| Crystal | Space group | Case | Theory | Remark | Result | experimental value |
|---|---|---|---|---|---|---|
| Si4CGe3 | Amm2 | Sb substituting for Ge (site 2 of 2), 1 in 12 | GGA-PBEsol | - | substitution energy 0.70 eV | - |
| L12 Co3Ta(111) surface | #221 | 8.3 Å thick layer | EAM (force field) | - | surface energy 2.06 J/m² | - |
| orthorhombic AlCuTi2(110) surface | #47 | 9.2 Å thick layer | GGA-PBEsol | - | work function 4.38 eV | - |
| tetragonal tetrapalladium sulfide (Pd4S) | #114 | - | r2SCAN meta-GGA | - | volume 14.9 Å³ per atom | - |
| hexagonal diamond Sn | P63/mmc | (0001) surface, 15.4 Å film, hydrogen-capped | RPBE | doubtful | density of states within about 0.2 eV of the Fermi level 0.022 states/eV per atom | - |
| pyrargyrite (silver thioantimonite) | #161 | Sn-on-Sb substitution (Sn_Sb), 1 out of 6 | r2SCAN+D3(BJ)-ATM | doubtful | net spin moment of the cell 0.430 μB; largest spin moment on one atom 0.051 μB | - |
| tetragonal ordered Cs0.5Rb0.5Cl0.5I0.5 | #99 | neutral Cl vacancy (V_Cl), cell size N_atoms = 32 | GGA-PBE | doubtful: the moment doesn't fit the electron count, so bands are partly filled on this k-mesh | net spin moment of the cell 0.748 μB; largest spin moment on one atom 0.008 μB | - |
| tetragonal lithium aluminum selenide (LiAlSe2) | #122 | - | GGA-PBEsol | - | highest zone-centre vibration of the computed cell 374.3 cm⁻¹ | - |
| froodite (PdBi2) | - | Sn-on-Bi substitution (Sn_Bi) (3-fold site), dopant: Sn, 4.17% | GGA-PBE | - | density of states within about 0.4 eV of the Fermi level 0.450 states/eV per atom | - |
| galena (lead sulfide) | - | (001) surface plane, 9.0 Å thick layer | GGA-PBE | - | calculated band gap 1.01 eV | bulk PbS (Fm-3m): band gap 0.4 eV (bulk) |
| Cd3Hg2S4Se | R3m | - | Stillinger-Weber (force field) | - | lowest optical phonon at the zone centre (negative if imaginary) 36.91 cm⁻¹ | - |
| tetragonal lutetium nickel borocarbide (LuNi2B2C) | #139 | - | DFT-LDA | - | lattice constant a 3.402 Å; lattice constant c 10.38 Å | a = 3.464, c = 10.631 Å (diffraction) |
| TiAsCl | P3m1 | sheet, 2 layers | GGA-PBEsol | doubtful | ionization potential 5.07 eV | - |
| hexagonal CuCaP | #194 | - | r2SCAN meta-GGA | - | lattice constant a 4.011 Å; lattice constant c 7.892 Å | a = 4.055 Å (X-ray diffraction) |
| Mn2CoAu | P4/mmm | (110) surface, 4.2 Å film | GGA-PBEsol | not the ground state | mean distance to the nearest neighbour 2.459 Å; distance between the film's outermost nuclei 2.106 Å; shortest distance between two atoms 2.374 Å | - |
| orthorhombic BaRbI3 | #62 | - | GGA-PBEsol | - | volume 45.2 Å³ per atom | - |
| Zr2SiGe | Pmn21 | - | GGA-PBEsol | - | volume 17.8 Å³ per atom | - |
| CuPt3Al12 | Im-3m | - | PET-OMat-S (machine-learned potential) | - | transverse speed of sound in a polycrystal 1.928 km/s; elastic Debye temperature 263.3 K | - |
| orthorhombic AuInCa4N2 | #38 | - | PET-OMAD-S (machine-learned potential) | - | bulk modulus 53 GPa | - |
| rhombohedral Cs6OCl4 | #167 | Te-on-Cl substitution (Te_Cl) (8-fold site), 1 out of 16 | r2SCAN meta-GGA | - | net spin moment of the cell 1 μB; largest spin moment on one atom 0.267 μB | - |
| tetragonal ordered Al0.5Ga0.5N(100) surface | #115 | 14.1 Å thick layer | PBE0 | - | calculated smallest direct gap 4.251 eV | - |
| MgNiTe4 | P21/c | (001) surface, 10.0 Å film | PET-OMat-S (machine-learned potential) | - | surface energy 0.19 J/m² | - |
| byströmite (magnesium antimonate) | - | neutral O vacancy (V_O) (site 2 of 2), vs. pure elements, 36 atoms/cell | MACE-MPA-0+D3(BJ) (machine-learned potential) | - | defect formation energy 4.17 eV | - |
| orthorhombic Ga2S2Se(100) surface | #44 | 7.5 Å thick layer | HSE06@PBE | - | calculated smallest direct gap 3.307 eV | - |
| rhombohedral ZrLa4Si2O12 | #148 | - | r2SCAN meta-GGA | doubtful: the cell and its end members may not have kept one structure | energy of mixing from La4Zr3O12 and La4Si3O12 in the R-3 structure 7.995 meV/atom | - |
| YIrCoSi2 | I-4m2 | (100) surface, 9.9 Å film | GGA-PBE | - | work function 4.27 eV | - |
| rhombohedral nickel bromide (NiBr2) | #166 | freestanding sheet, 1 layer thick | PBE+D3(BJ) | - | largest spin moment on one atom 1.371 μB | - |
| orthorhombic TiMgB4 | #71 | - | GGA-PBE | - | energy of formation -0.53 eV per atom | - |
| magnesium oxide (MgO) | - | (110) surface plane, 9.0 Å thick layer | PBEsol+D3(BJ) | doubtful: it includes the strain energy of another functional's geometry | surface energy 2.82 J/m² | MgO (Fm-3m): mean surface energy 1.2 J/m² (approximate experimental value) |
| Ca2PbO4 | Pbam | (010) surface, 14.9 Å film | HSE06@PBE | - | calculated band gap 2.68 eV | Ca2PbO4 (Pbam): optical gap 2.94 eV (from a Tauc plot, at an unstated temperature, by diffuse reflectance, on a powder) |
| SnSi9 | Cm | neutral Si vacancy (site 6 of 9), 30-atom cell, Si-rich | GGA-PBE | - | defect formation energy 3.23 eV | - |
| tetragonal Cu2YLaSb4 | #99 | - | GGA-PBEsol | - | density of states within about 0.4 eV of the Fermi level 0.284 states/eV per atom | - |